Computed values

GGA-PBE predicts that rock-salt NiO (under 20 GPa pressure) (remark: doubtful) has a volume of 8.3 Å³/atom. Measurements on NiO (Fm-3m) at ambient pressure find a volume of 9.08 Å³/atom (diffraction).
LDA gives YAlN2 (space group P-6m2) (remark: without LO-TO splitting) a top optical phonon of 670 cm-1.
GGA-PBE predicts that ScInN2 (space group R3m) (remark: without LO-TO splitting) has a top optical phonon of 570 cm-1.
MACE-MPA-0 (machine-learned potential) gives Hf3ZrO8 (space group Pmm2) (+1.2% biaxial strain in the (100) plane) an energy relative to the unstrained cell of 2.245 meV/atom and a mean in-plane stress, positive in tension of 2.556 GPa.
GGA-PBE predicts that D022-TiGa₃ ((100) plane strained biaxially by -0.8%) has a volume of 15.9 Å³/atom. In the lab, unstrained TiGa3 (I4/mmm) shows a volume of 15.75 Å³/atom (diffraction).
GGA-PBE predicts that InGaSeTe (space group P4/mmm, No. 123) has an energy of formation of -0.28 eV/atom.
GGA-PBE predicts that VWN₂ (space group Pmm2, No. 25) (-0.8% strain applied along the [001] axis) has a density of states within about 0.2 eV of the Fermi level of 0.486 states/eV per atom, a mean Fermi velocity of 3.834 10⁵ m/s, an energy relative to the unstrained cell of 1.176 meV/atom and a uniaxial stress, positive in tension of -4.668 GPa.
PBE+D3(BJ) predicts that MgSn3O4 (space group Cm) has a lowest optical phonon at the zone centre (negative if imaginary) of 30.05 cm⁻¹.
PBE+D3 gives Cs₂AgSbI₆ (space group P4/mmm, No. 123) (remark: doubtful) a shear modulus (Hill average) of 9.67 GPa, a Young's modulus (Hill average) of 24.88 GPa, an elastic constant C11 of 44.77 GPa, an elastic constant C12 of 11.86 GPa, an elastic constant C13 of 10.20 GPa and an elastic constant C33 of 26.31 GPa.
r²SCAN predicts that AgCrTe₂ (space group R3m, No. 160) has a theoretical band gap of 0.00 eV.
GGA-PBEsol gives beta-NaS ((112̄0) plane strained biaxially by +3%) a volume of 22.5 Å³/atom. Experimentally, unstrained NaS (R-3m) has a volume of 26.23 Å³/atom (diffraction).
HSE06 predicts that a sheet of In₂SbBr (remark: doubtful) has an electron affinity of 3.40 eV.
GGA-PBEsol gives Cu₃S₂Se (space group P6̄m2, No. 187) ((0001) plane strained biaxially by -1.5%) a strain normal to the (0001) plane of 0.754 %.
SevenNet-l3i5 (machine-learned potential) predicts that NiCu₂ (space group Fm3̄m, No. 225) (remark: without LO-TO splitting) has a top optical phonon of 259 cm-1.
PET-OMat-S (machine-learned potential) predicts that Hg2SeTe (space group R3m) has a shear modulus (Hill average) of 14.39 GPa, a Young's modulus (Hill average) of 38.13 GPa, an elastic constant C11 of 59.45 GPa, an elastic constant C12 of 26.38 GPa, an elastic constant C13 of 22.39 GPa and an elastic constant C33 of 65.17 GPa.
GGA-PBEsol gives Co₅PdNi₄ (space group P3m1, No. 156) an energy of formation of 0.05 eV/atom.